DFT results

In experiments on NiSi (orthorhombic Pnma), a = 5.186, b = 3.331 Å (Pnma setting, powder XRD, on the paper's own axes). In experiments on unstrained NiSi (B31 (MnP type), Pnma), the density is 5.86 g/cm³. Within GGA-PBE, MnP-type nickel monosilicide (biaxially strained by +1% in the (001) plane) is found to have a lattice constant a of 5.250 Å, a lattice constant b of 3.371 Å, a lattice constant c of 5.588 Å, a density of 5.828 g/cm³, a mean distance to the nearest neighbour of 2.296 Å and a shortest distance from Si to its first shell of neighbours of 2.296 Å.
trigonal Sn$_2$Ge$_5$Si$_5$ in P3m1, trigonal (uniaxially strained by +2% along [11$\bar{2}$0]) was studied in GGA-PBE, where its lattice constant a equals 4.098 Å, its lattice constant c equals 20.02 Å, its density equals 4.175 g/cm³, its mean distance to the nearest neighbour equals 2.467 Å, its shortest distance from Si to its first shell of neighbours equals 2.354 Å and its longest distance from Si to its first shell of neighbours equals 2.624 Å.
orthorhombic ordered Hf$_{0.5}$Zr$_{0.25}$Ti$_{0.25}$O$_2$ in Cmm2, orthorhombic was studied in GGA-PBE, where its lattice constant a equals 6.799 Å, its lattice constant b equals 6.821 Å, its lattice constant c equals 6.353 Å, its density equals 7.034 g/cm³, its mean distance to the nearest neighbour equals 2.034 Å and its shortest distance from Hf to its first shell of neighbours equals 2.073 Å.
tetragonal Y$_3$Cr$_6$Si$_2$ (yttrium chromium silicide) in I$\bar{4}$2m, tetragonal was studied in GGA-PBE, where its lattice constant a equals 9.155 Å and its lattice constant c equals 9.191 Å.
monoclinic Ba$_3$HfTi$_2$O$_9$ (barium hafnium titanium oxide) in Cm, monoclinic (biaxially strained by -2.25% in the (001) plane) was studied in GGA-PBEsol, where its lattice constant a equals 9.684 Å, its lattice constant b equals 5.582 Å, its lattice constant c equals 7.098 Å, its density equals 7.186 g/cm³, its mean distance to the nearest neighbour equals 2.136 Å and its shortest distance from Ba to its first shell of neighbours equals 2.791 Å.
Within GGA-PBEsol, orthorhombic ordered Hf$_{0.25}$Ti$_{0.75}$O$_2$ in Cmmm, orthorhombic is found to have a lattice constant a of 6.551 Å, a lattice constant b of 6.592 Å, a lattice constant c of 6.026 Å, a density of 5.744 g/cm³, a mean distance to the nearest neighbour of 1.959 Å and a shortest distance from O to its first shell of neighbours of 1.938 Å.
Cu2NiSnS4 in I-4 was studied in GGA-PBEsol, where its lattice constant a equals 5.254 Å, its lattice constant c equals 10.66 Å, its density equals 4.883 g/cm³, its mean distance to the nearest neighbour equals 2.237 Å, its shortest distance from Cu to its first shell of neighbours equals 2.257 Å and its longest distance from Cu to its first shell of neighbours equals 2.263 Å.
When EuTiO3 (I4/mcm) is measured, a = 5.512, c = 7.816 Å (tetragonal perovskite, 100 K, synchrotron powder XRD). tetragonal europium titanium oxide was studied in PBE+U, where its lattice constant a equals 5.547 Å and its lattice constant c equals 7.921 Å.
Measurements on unstrained LaFeSi (tetragonal layered 111-type, P4/nmm) find a = 4.11, c = 7.16 Å (powder X-ray diffraction). tetragonal LaFeSi (lanthanum iron silicide) in P4/nmm, tetragonal (uniaxially strained by +0.5% along [110]) was studied in GGA-PBEsol, where its lattice constant a equals 4.055 Å, its lattice constant c equals 7.006 Å, its density equals 6.423 g/cm³, its mean distance to the nearest neighbour equals 2.533 Å, its shortest distance from La to its first shell of neighbours equals 2.984 Å and its longest distance from La to its first shell of neighbours equals 3.289 Å.
Experimentally, SrSnO3 (orthorhombic, Pnma) at ambient pressure has a density of 6.56 g/cm³ (powder, X-ray density). cubic strontium tin oxide (pressure: 7.5 GPa) was studied in GGA-PBE, where its lattice constant a equals 4.048 Å, its density equals 6.368 g/cm³, its mean distance to the nearest neighbour equals 2.192 Å and its mean distance from the Sn site to its 6 nearest neighbours equals 2.024 Å.
Within GGA-PBEsol, orthorhombic Zn$_2$CaNSb in Pmmm, orthorhombic (pressure: 1.5 GPa) is found to have a lattice constant a of 3.280 Å, a lattice constant b of 4.908 Å, a lattice constant c of 5.302 Å, a density of 5.964 g/cm³, a mean distance to the nearest neighbour of 2.313 Å and a shortest distance from Ca to its first shell of neighbours of 2.454 Å.
Within GGA-PBE, PbCdS2 in Cm (-2.25% uniaxial strain along [001]) is found to have a lattice constant a of 21.19 Å, a lattice constant b of 4.101 Å, a lattice constant c of 6.889 Å, a density of 6.744 g/cm³, a mean distance to the nearest neighbour of 2.789 Å and a shortest distance from Pb to its first shell of neighbours of 2.901 Å.
Within GGA-PBE, trigonal ordered Ga$_{0.5}$Al$_{0.5}$N in P3m1, trigonal (biaxially strained by -1.5% in the (0001) plane) is found to have a lattice constant a of 3.125 Å, a lattice constant c of 20.70 Å, a density of 4.733 g/cm³, a mean distance to the nearest neighbour of 1.913 Å, a shortest distance from Ga to its first shell of neighbours of 1.929 Å and a longest distance from Ga to its first shell of neighbours of 1.980 Å.
Within GGA-PBE, orthorhombic MgZn$_6$O$_7$ (magnesium zinc oxide) in Imm2, orthorhombic is found to have a lattice constant a of 3.276 Å, a lattice constant b of 22.89 Å, a lattice constant c of 4.614 Å, a density of 5.073 g/cm³, a mean distance to the nearest neighbour of 1.998 Å and a shortest distance from Mg to its first shell of neighbours of 1.980 Å.
A sheet of ZrS2 was studied in r²SCAN, where its lattice constant a equals 3.691 Å, its mean distance to the nearest neighbour equals 2.570 Å, its height between the outermost atoms equals 2.872 Å, its shortest distance from Zr to its first shell of neighbours equals 2.570 Å and its longest distance from Zr to its first shell of neighbours equals 2.570 Å.
Within GGA-PBE, orthorhombic In$_2$Pt$_{10}$CS in Pmmm, orthorhombic (pressure: 1.5 GPa) is found to have a lattice constant a of 4.126 Å, a lattice constant b of 7.039 Å, a lattice constant c of 7.542 Å, a density of 16.86 g/cm³, a mean distance to the nearest neighbour of 2.491 Å and a shortest distance from In to its first shell of neighbours of 2.777 Å.
hexagonal TiHfSi (titanium hafnium silicide) in P6$_3$/mmc, hexagonal (biaxially strained by +2.4% in the (0001) plane) was studied in GGA-PBEsol, where its lattice constant a equals 4.599 Å, its lattice constant c equals 5.494 Å, its density equals 8.398 g/cm³, its mean distance to the nearest neighbour equals 2.686 Å, its shortest distance from Hf to its first shell of neighbours equals 2.747 Å and its longest distance from Hf to its first shell of neighbours equals 2.989 Å.
Within GGA-PBE, hexagonal Ta$_9$Co$_2$S$_6$ (tantalum cobalt sulfide) in P$\bar{6}$2m, hexagonal (biaxially strained by -1.5% in the (0001) plane) is found to have a lattice constant a of 10.12 Å, a lattice constant c of 3.392 Å, a density of 10.69 g/cm³, a mean distance to the nearest neighbour of 2.456 Å, a shortest distance from Ta to its first shell of neighbours of 2.403 Å and a longest distance from Ta to its first shell of neighbours of 2.550 Å.
Within GGA-PBEsol, HfNbTi2Si4 in Pmmm (at 5 GPa) is found to have a lattice constant a of 3.586 Å, a lattice constant b of 4.340 Å, a lattice constant c of 7.557 Å, a density of 6.769 g/cm³, a mean distance to the nearest neighbour of 2.592 Å and a shortest distance from Hf to its first shell of neighbours of 2.653 Å.
TaWCo6 in P4/mmm (+1.6% biaxial strain in the (001) plane) was studied in r²SCAN, where its lattice constant a equals 3.638 Å, its lattice constant c equals 7.055 Å, its density equals 12.77 g/cm³, its mean distance to the nearest neighbour equals 2.519 Å, its shortest distance from W to its first shell of neighbours equals 2.503 Å and its longest distance from W to its first shell of neighbours equals 2.573 Å.
Within GGA-PBE, trigonal PbGe$_2$Se$_3$ in P$\bar{3}$m1, trigonal (biaxially strained by -0.8% in the (0001) plane) is found to have a lattice constant a of 4.089 Å, a lattice constant c of 10.27 Å, a density of 6.581 g/cm³, a mean distance to the nearest neighbour of 2.880 Å, a shortest distance from Se to its first shell of neighbours of 2.841 Å and a longest distance from Se to its first shell of neighbours of 3.068 Å.
Within r²SCAN, orthorhombic W$_2$Mo intermetallic in Fmmm, orthorhombic (uniaxially strained by +1.5% along [010]) is found to have a lattice constant a of 3.157 Å, a lattice constant b of 4.543 Å, a lattice constant c of 13.38 Å, a density of 16.05 g/cm³, a mean distance to the nearest neighbour of 2.731 Å and a shortest distance from W to its first shell of neighbours of 2.731 Å.
Within GGA-PBE, tetragonal SnBaO$_2$S in P4/mmm, tetragonal (pressure: 10 GPa) is found to have a lattice constant a of 4.172 Å, a lattice constant c of 4.854 Å, a density of 6.292 g/cm³, a mean distance to the nearest neighbour of 2.327 Å, a shortest distance from O to its first shell of neighbours of 2.086 Å and a longest distance from O to its first shell of neighbours of 2.086 Å.
orthorhombic AuSn$_8$Sb (gold tin antimonide) in C222, orthorhombic was studied in r²SCAN, where its lattice constant a equals 6.507 Å, its lattice constant b equals 12.59 Å, its lattice constant c equals 6.735 Å, its density equals 7.637 g/cm³ and its mean distance to the nearest neighbour equals 2.931 Å.
When unstrained YCu4Al8 (Mn12Th type, I4/mmm) is measured, a = 8.748, c = 5.146 Å. tetragonal YCu$_4$Al$_8$ intermetallic in I4/mmm, tetragonal (biaxially strained by +3% in the (001) plane) was studied in GGA-PBEsol, where its lattice constant a equals 8.992 Å, its lattice constant c equals 5.017 Å, its density equals 4.575 g/cm³, its mean distance to the nearest neighbour equals 2.648 Å, its shortest distance from Y to its first shell of neighbours equals 3.135 Å and its longest distance from Y to its first shell of neighbours equals 3.418 Å.
CrTi2TaC4 in Cmmm (-2% uniaxial strain along [001]) was studied in GGA-PBE, where its lattice constant a equals 6.114 Å, its lattice constant b equals 8.659 Å, its lattice constant c equals 3.011 Å, its density equals 7.847 g/cm³, its mean distance to the nearest neighbour equals 2.133 Å and its shortest distance from Cr to its first shell of neighbours equals 2.104 Å.
orthorhombic Ti$_3$N$_2$O$_3$ in Cmc2$_1$, orthorhombic (biaxially strained by +1.6% in the (001) plane) was studied in GGA-PBE, where its lattice constant a equals 3.817 Å, its lattice constant b equals 10.08 Å, its lattice constant c equals 9.929 Å, its density equals 3.819 g/cm³, its mean distance to the nearest neighbour equals 1.941 Å and its shortest distance from O to its first shell of neighbours equals 1.935 Å.
tetragonal RhCuAl$_4$ intermetallic in P4/mmm, tetragonal was studied in GGA-PBEsol, where its lattice constant a equals 4.246 Å, its lattice constant c equals 5.442 Å, its density equals 4.645 g/cm³, its mean distance to the nearest neighbour equals 2.521 Å, its shortest distance from Al to its first shell of neighbours equals 2.521 Å and its longest distance from Al to its first shell of neighbours equals 3.002 Å.
tetragonal ordered Sn$_{0.2}$Ge$_{0.8}$ in I$\bar{4}$m2, tetragonal was studied in GGA-PBE, where its lattice constant a equals 4.204 Å, its lattice constant c equals 29.75 Å, its density equals 5.171 g/cm³, its mean distance to the nearest neighbour equals 2.562 Å, its shortest distance from Ge to its first shell of neighbours equals 2.525 Å and its longest distance from Ge to its first shell of neighbours equals 2.652 Å.
orthorhombic TaNb$_2$N$_3$ (tantalum niobium nitride) in Pmn2$_1$, orthorhombic (biaxially strained by -1.6% in the (001) plane) was studied in r²SCAN, where its lattice constant a equals 2.901 Å, its lattice constant b equals 8.505 Å, its lattice constant c equals 5.155 Å, its density equals 10.67 g/cm³, its mean distance to the nearest neighbour equals 2.202 Å and its shortest distance from Nb to its first shell of neighbours equals 2.205 Å.
Within GGA-PBE, monoclinic SnSi$_5$C$_6$ in Cm, monoclinic is found to have a lattice constant a of 16.54 Å, a lattice constant b of 3.166 Å, a lattice constant c of 5.211 Å, a density of 4.031 g/cm³, a mean distance to the nearest neighbour of 1.909 Å and a β of the conventional cell of 90.09 °.
monoclinic Ti$_5$CN$_4$ in C2/m, monoclinic (biaxially strained by -3% in the (001) plane) was studied in GGA-PBEsol, where its lattice constant a equals 9.612 Å, its lattice constant b equals 2.896 Å, its lattice constant c equals 7.390 Å, its density equals 5.666 g/cm³, its mean distance to the nearest neighbour equals 2.059 Å and its shortest distance from Ti to its first shell of neighbours equals 2.057 Å.